Calculated properties

orthorhombic intermetallic TaMnPt2 in Fmmm by rev-vdW-DF2 => net magnetic moment μ 0.70 μB per atom
trigonal V2SSe2Te in P3m1 by HSE06+D3(BJ) => net magnetic moment μ 0.43 μB per atom
PrCo2B2 in I4/mmm by PBEsol => net magnetic moment μ 0.36 μB per atom; vs experiment: saturation moment per atom = 0.334 μB
L10 CoPt in P4/mmm by LAK => net magnetic moment μ 1.23 μB per atom; vs experiment: net moment = 1.2 μB/atom
tetragonal GeMoO4 in I4_1md by HSE06 => net magnetic moment μ 0.33 μB per atom
orthorhombic intermetallic Ti4Co3Cu in Pmmm, +3% shear strain between [100] and [010] by PBEsol => net magnetic moment μ 0.09 μB per atom
L12 TiCo3, +2.4% biaxial strain in the (110) plane by PBEsol => net magnetic moment μ 0.67 μB per atom
cubic intermetallic TiNbMoCo in F-43m by BEEF-vdW => net magnetic moment μ 0.08 μB per atom
monoclinic sodium chromium titanium sulfide NaCrTiS4 in Cm, at 2.5 GPa by HLE17 => net magnetic moment μ 0.43 μB per atom
orthorhombic PdNO2F6 in Cmmm, at 1.5 GPa by optB86b-vdW => net magnetic moment μ 0.10 μB per atom
tetragonal intermetallic SrCeHg2 in P4/mmm by HISS => net magnetic moment μ 0.31 μB per atom
B2 NiMn in Pm-3m by r²SCAN-L => net magnetic moment μ 2.25 μB per atom